DFT results

O6 Si2 Sn1 (space group C222, No. 21) (under uniaxial strain of +2% in the [010] direction) was studied in DFT-LDA, where its energy relative to the unstrained cell equals 0.829 meV/atom and its uniaxial stress, positive in tension equals 0.959 GPa.
Within PBE+D3(BJ), CaMg3H8 (space group Immm) (at 3 GPa) is found to have a volume of 10.5 Å³ per atom.
Co3 Ge1 Nb3 Si2 (space group P-6, No. 174) was studied in MACE-MPA-0 (machine-learned potential), where its lowest optical phonon at the zone centre (negative if imaginary) equals 96.11 cm⁻¹.
Within DFT (PBEsol), As4 Ca3 In2 (space group Pnnm, No. 58) ((010) biaxial strain, ε∥ = +3%, ε⊥ = 0) (remark: doubtful) is found to have an energy relative to the unstrained cell of 15.40 meV/atom.
Within DFT-LDA, Cd5Hg3S7Se (space group R3m) (+4.5% uniaxial strain along [0001], other dimensions held) is found to have a calculated band gap of 0.00 eV.
Ge1 Hf5 N8 (space group I-4, No. 82) ((001) biaxial strain, ε∥ = +2%, ε⊥ = 0) was studied in TPSS, where its calculated smallest direct gap equals 1.885 eV.
ordered PbHf0.5Ti0.5O3 (space group I4mm, No. 107) ((100) in-plane biaxial strain of +1%) was studied in r2SCAN meta-GGA, where its volume equals 13.4 Å³ per atom.
Within HSE06@PBE, AlBN2 (space group P3m1) is found to have a calculated band gap of 3.05 eV.
Within DFT-LDA, a 2D sheet of ordered GaTe0.5Se0.5 (remark: doubtful) is found to have an ionization potential of 5.36 eV.
Within rev-vdW-DF2, Ge2SSe (space group Pmn21) (remark: doubtful) is found to have a lattice constant c of 4.358 Å.
Mo3 Ta1 (space group Pmma, No. 51) was studied in r²SCAN+D3(BJ)-ATM+SOC (remark: doubtful: it includes the strain energy of another functional's geometry), where its energy relative to the Fm-3m order equals 18.34 meV/atom.
Cd2 Se1 Sn1 Te2 (space group P3m1, No. 156) (in the SnGe2SeTe2 lattice) was studied in rev-vdW-DF2, where its mean distance to the nearest neighbour equals 2.982 Å and its mean distance from the Cd site to its first shell of neighbours equals 2.984 Å.
Within DFT-LDA, Al1 B5 N6 (space group Cm, No. 8) ((100) in-plane biaxial strain of -1.2%) is found to have a volume of 6.3 Å³ per atom.
Bi1 Li1 Re1 Sb1 (space group I4/mmm, No. 139) was studied in DFT (PBEsol), where its density equals 10.19 g/cm³, its mean distance to the nearest neighbour equals 2.860 Å, its lattice constant a equals 4.057 Å, its lattice constant c equals 20.75 Å and its mean distance from the Li site to its 12 nearest neighbours equals 3.167 Å.
Mn6RuPtN2 (space group P4/mmm) (-1.5% biaxial strain in the (001) plane) was studied in DFT (PBEsol) (remark: doubtful), where its strain normal to the (001) plane equals -0.077 %.
Within r2SCAN meta-GGA, Ca2 O6 Sn1 Ti1 (space group P4/mmm, No. 123) (at 6 GPa) (remark: doubtful) is found to have a mean electron mass of 0.67 electron masses.
MnNbI6 (space group P-31m) was studied in rev-vdW-DF2, where its volume equals 35.0 Å³ per atom.
Br3 Cl3 K2 Mo1 (space group R3m, No. 160) (under uniaxial strain of -2.25% in the [0001] direction) was studied in DFT-LDA, where its net moment equals 0.22 μB per atom.
Co1 Ni3 Si8 (space group Pmmm, No. 47) ((001) in-plane biaxial strain of +0.75%) was studied in r2SCAN meta-GGA, where its density of states within about 0.4 eV of the Fermi level equals 0.165 states/eV per atom, its energy relative to the unstrained cell equals 1.468 meV/atom and its mean in-plane stress, positive in tension equals 2.570 GPa.
ordered Ba2AsCl0.2Br0.8 (space group R-3m, No. 166) was studied in RPBE (remark: doubtful), where its hole mass (harmonic mean over directions) equals 1.570 m_e.
Mo1 Nb1 W2 (space group Pm, No. 6) (under uniaxial strain of -0.75% in the [100] direction) was studied in DFT (PBE), where its volume equals 16.4 Å³ per atom.
Within HSE06 hybrid DFT, Pb2BiTaO6 (space group Pmm2) is found to have a calculated smallest direct gap of 2.584 eV.
Within DFT-LDA, Ca1 S2 (space group I4/mmm, No. 139) is found to have a hole mass (harmonic mean over directions) of 0.720 m_e.
Al1 P1 Sr1 (space group P4/nmm, No. 129) was studied in DFT (PBEsol) (remark: without LO-TO splitting), where its top optical phonon equals 452 cm⁻¹.
Within DFT-LDA, B1 ZrN is found to have an elastic constant C44 of 132.5 GPa, a Poisson's ratio (Hill average) of 0.250, a longitudinal speed of sound in a polycrystal of 8.282 km/s, a transverse speed of sound in a polycrystal of 4.781 km/s and an elastic Debye temperature of 699.0 K. Experimentally, ZrN (Fm-3m) has a C44 of 138 GPa (295 K, neutron scattering), a Poisson's ratio of 0.26 and a Debye temperature of 515 K (calorimetric).
Within PBE+D3(BJ), Mo3 Re1 S8 (space group P-6m2, No. 187) is found to have a density of 5.899 g/cm³, a mean distance to the nearest neighbour of 2.399 Å, a lattice constant a of 3.146 Å, a lattice constant c of 23.99 Å and a mean distance from the Re site to its 6 nearest neighbours of 2.395 Å.
Within SevenNet-l3i5 (machine-learned potential), Cd2 Hg1 Se1 Te2 (space group P3m1, No. 156) is found to have a bulk modulus of 36 GPa.
Within PW91, ordered LiTa0.5Nb0.5O3 (space group R-3, No. 148) (remark: doubtful: it includes the strain energy of another functional's geometry) is found to have an energy of formation of -2.68 eV per atom.
Within DFT-LDA, Pd2 Si1 (space group P6_3/mmc, No. 194) (in the Ni2Si lattice) is found to have a mean distance to the nearest neighbour of 2.291 Å and a mean distance from the Pd site to its first shell of neighbours of 2.478 Å.
Within MEAM (force field), osbornite (TiN) (under +4.5% shear between [001] and [110]) is found to have a lowest optical phonon at the zone centre (negative if imaginary) of 541.1 cm⁻¹.
Hg1 O2 Se1 Zr1 (space group P4/mmm, No. 123) was studied in DFT (PBEsol), where its calculated band gap equals 0.00 eV.
RuCo2PdSi8 (space group P4/mmm) (at 4 GPa) was studied in DFT (PBE), where its calculated band gap equals 0.00 eV.